Simulation summary

In2Cu2AgNi (P3m1, trigonal), Au_Ag center, 1 in 6 | HSEsol | D(E) averaged from about 0.4 eV below to about 0.4 eV above E_F 0.248 states/eV per atom
Cu4AgCo(110) slab (P4mm, tetragonal), 7.3 Å film | HSE06 hybrid DFT | work function 4.1 eV
AlInTe3 (R3m, rhombohedral), Hg_Al center, 1 in 7 | r2SCAN+rVV10 (remark: doubtful: the result may have an error that comes from the set-up or the analysis) | D(E) averaged from about 0.4 eV below to about 0.4 eV above E_F 0.374 states/eV per atom
BaAsF(010) slab (C2/m, monoclinic), 6.7 Å film | vdW-DF3-opt1 (remark: doubtful: it includes the strain energy of another functional's geometry) | specific surface energy 0.4 J/m2
La8PtAs3Te4 (R-3m), neutral As vacancy, 32-atom cell, from the pure elements | optB88-vdW (remark: doubtful: it includes the strain energy of another functional's geometry) | formation energy E_f 4.2 eV
NaBH3 (P-1, triclinic) | DFT-LDA | m_e* 0.68 mₑ
Sc2CS (R-3m, rhombohedral), V_Sc× center, 28-atom cell | v2-sregTM | D(E) averaged from about 0.4 eV below to about 0.4 eV above E_F 0.400 states/eV per atom
Cu3RhMg4 (P4/mmm, tetragonal) | r2SCAN+SOC | D(E) averaged from about 0.4 eV below to about 0.4 eV above E_F 0.381 states/eV per atom
high-pressure δ-V2O5 | DD-PBE0 | calculated largest spacing between adjacent energy levels near the Fermi level 2.233 eV | calculated ε(lowest unoccupied) − ε(highest occupied) 2.233 eV [experiment: V2O5 (orthorhombic alpha-V2O5, Pmmn): optical gap = 2.47 eV (powder, UV-Vis absorption)]
ε-InSe (P-6m2, hexagonal), Co_In center (site 2 of 2), 1 in 16 | DD-r2SCANH | calculated largest spacing between adjacent energy levels near the Fermi level 0.685 eV | calculated ε(lowest unoccupied) − ε(highest occupied) 0.371 eV | net spin magnetic moment per cell 2 μ_B | maximum local spin moment 2.386 μ_B [experiment: undoped InSe (P-6m2): band gap = 1.31 eV (4 K, near-band-edge photoluminescence peak)]
Zn2Ni3La, (110) film, about 12 Å thick (on the ordered crystal's own axes), with Pt for the outermost Ni | GGA-PBEsol | nearest-neighbor distance averaged over all atoms 2.499 angstrom | vertical distance between the top and bottom atoms 11.73 angstrom | nearest-neighbour distance from a substitution site to the rest of the slab 2.468 angstrom
RuRh3 (P63/mmc), (0001) surface, 8.6 Å film | r2SCAN meta-GGA | D(E) averaged from about 0.2 eV below to about 0.2 eV above E_F 1.466 states/eV per atom